DFT results

Pt5S2Se3Te5 [P3m1], P substituting for Te (site 4 of 5), 1 in 15 by PET-OMat-S (machine-learned potential) (remark: doubtful: it includes the strain energy of another functional's geometry) → substitution energy 0.41 eV
Sn₂TiPb₃O₉ [P3m1, #156], neutral missing Sn atom (site 1 of 2), 30-atom simulation cell, with respect to the elemental phases by PBEsol → defect formation energy 9.80 eV
RhCaAsF [P4/nmm, #129], (101) surface plane, 10.8 Å slab by HISS (remark: doubtful: it includes the strain energy of another functional's geometry) → surface energy 0.65 J/m²
InP, neutral missing In atom, 32-atom supercell, In-rich conditions by SevenNet-l3i5 (machine-learned potential) → defect formation energy 2.83 eV
Ni₄CaO₈ [R-3m, #166], Si incorporated on the Ni sublattice (site 2 of 2), 1 in every 8 substituted by BEEF-vdW → density of states within about 0.4 eV of the Fermi level 0.517 states/eV per atom, spin polarisation near the Fermi level 37.72 %, net spin moment of the cell 3.805 μB, largest spin moment on one atom 1.378 μB
Sr₂GeAsSb [P-1, #2], (100) surface plane, 13.5 Å slab by r2SCAN+D3(BJ)-ATM → electron affinity 2.96 eV
SnNiRh₂ [Fm-3m, #225], Ag incorporated on the Rh sublattice, 1 in every 16 substituted by PBEsol → density of states within about 0.4 eV of the Fermi level 1.253 states/eV per atom, net spin moment of the cell 5.788 μB, largest spin moment on one atom 0.510 μB
PtRhFeMg [F-43m, #216], Ag incorporated on the Rh sublattice, 1 in every 8 substituted by rMS-RPBEl → density of states within about 0.4 eV of the Fermi level 0.670 states/eV per atom, spin polarisation near the Fermi level -61.80 %, largest spin moment on one atom 3.367 μB
CuAg [P4/nmm, #129], (100) surface plane, 5.7 Å slab by HSE06 (remark: doubtful: it includes the strain energy of another functional's geometry) → surface energy 1.10 J/m²
K3FeO2 [P41212] by HSE06 → theoretical widest gap near the Fermi level 2.690 eV, theoretical gap between filled and empty levels 2.690 eV, largest spin moment on one atom 2.704 μB
Nb₇Ta₂ [C2/m, #12], (010) surface plane, 9.3 Å slab by r2SCAN → surface energy 2.29 J/m²
Cu₂UAs₂ [P-3m1, #164] by PBEsol+D3(BJ) → density of states within about 0.4 eV of the Fermi level 1.027 states/eV per atom, spin polarisation near the Fermi level 91.07 %, largest spin moment on one atom 1.830 μB
AlMoTi₂, (110) surface slab, about 14 Å thick, with tantalum in place of the outermost titanium by PBEsol → density of states within about 0.2 eV of the Fermi level 0.716 states/eV per atom
GaCuY₂ [P4/mmm, #123], (110) surface plane, 4.9 Å slab by r2SCAN → mean distance to the nearest neighbour 2.793 Å, distance between the film's outermost nuclei 2.577 Å, shortest distance between two atoms 2.728 Å
NiAs-type MgTe [P6₃/mmc, #194], Ta incorporated on the Mg sublattice, 1 in every 36 substituted by HSE06 → lattice constant a 4.202 Å, lattice constant c 6.809 Å, mean distance from the doped site to its 6 nearest neighbours 2.921 Å, change in volume per atom -0.246 %
Sr₄SbTe₃ [Pm-3m, #221], neutral missing Sr atom (next to 6 Te), 32 atoms/cell by OFR2 → density of states within about 0.4 eV of the Fermi level 0.871 states/eV per atom
Li6AsSb [P-6m2], (11-20) surface, 9.0 Å film by BLYP (remark: doubtful: it includes the strain energy of another functional's geometry) → surface energy 0.47 J/m²
inverse perovskite Ba₃SiO, (001) surface plane, 11.1 Å slab by HSE06 → ionization potential 1.78 eV
NaLa2RuO6 [P21/c] by HSE06 (remark: not the ground state) → theoretical widest gap near the Fermi level 2.479 eV, theoretical gap between filled and empty levels 2.479 eV, largest spin moment on one atom 1.844 μB [observed: ordered moment = 1.87 μB (monoclinic double perovskite, for Ru, 4 K, neutron powder diffraction)]
Li₂KAs [R-3m, #166], (11-20) surface plane, 11.0 Å slab by HSE06 → mean distance to the nearest neighbour 2.665 Å, distance between the film's outermost nuclei 8.934 Å, shortest distance between two atoms 2.362 Å
Pt₆CrNb [P4/mmm, #123], Mo incorporated on the Cr sublattice, 1 in every 4 substituted by mBEEF → density of states within about 0.4 eV of the Fermi level 0.655 states/eV per atom, spin polarisation near the Fermi level 45.70 %, net spin moment of the cell 13.36 μB, largest spin moment on one atom 3.726 μB
Pb3Hf2TiO9 [P3m1] by r2SCAN → lattice constant a 5.747 Å, lattice constant c 7.127 Å
Cd2Zn2S3Se [Amm2], neutral Zn vacancy, 32-atom cell, from the pure elements by r2SCAN+rVV10 → defect formation energy 4.21 eV
AlRh₅ [Cmmm, #65], (010) surface plane, 11.4 Å slab by r2SCAN+SOC → density of states within about 0.2 eV of the Fermi level 1.095 states/eV per atom
NiPd₂Sc₃ [P-3m1, #164] by r2SCAN+rVV10 → density of states within about 0.4 eV of the Fermi level 0.651 states/eV per atom
EuGe2-type BaSi₂, neutral H interstitial, 27 atoms/cell by PBEsol (remark: doubtful) → density of states within about 0.4 eV of the Fermi level 0.314 states/eV per atom
Pt₄SeS₅Te₂ [P1, #1] by optB88-vdW (remark: doubtful: it includes the strain energy of another functional's geometry) → energy of formation -0.39 eV per atom
SnHfSe₂Te₂ [P-3m1, #164], Ta incorporated on the Hf sublattice, 1 in every 4 substituted by OFR2 → density of states within about 0.4 eV of the Fermi level 0.253 states/eV per atom
ordered SnS₁.₅Te₀.₅ [P1, #1], Se incorporated on the Te sublattice (site 1 of 2), 1 in every 4 substituted by HSE06+D3(BJ) → density of states within about 0.4 eV of the Fermi level 0.052 states/eV per atom
Al₃Pt₃ZrHf₂ [Amm2, #38] by rev-vdW-DF2 (remark: doubtful: it includes the strain energy of another functional's geometry) → energy of mixing from HfPtAl and ZrPtAl in the P-62m structure -0.272 meV/atom
Au3TaSeS3 [R3m] by HSE06 → density 7.295 g/cm³, mean distance to the nearest neighbour 2.411 Å, lattice constant a 8.562 Å, lattice constant c 10.19 Å, mean distance from Se to its 4 nearest neighbours 2.580 Å, mean distance from S to its 4 nearest neighbours 2.463 Å
HfRhAl [Pnma], Zn substituting for Al, 1 in 8 by optPBE-vdW (remark: doubtful: it includes the strain energy of another functional's geometry) → substitution energy 0.69 eV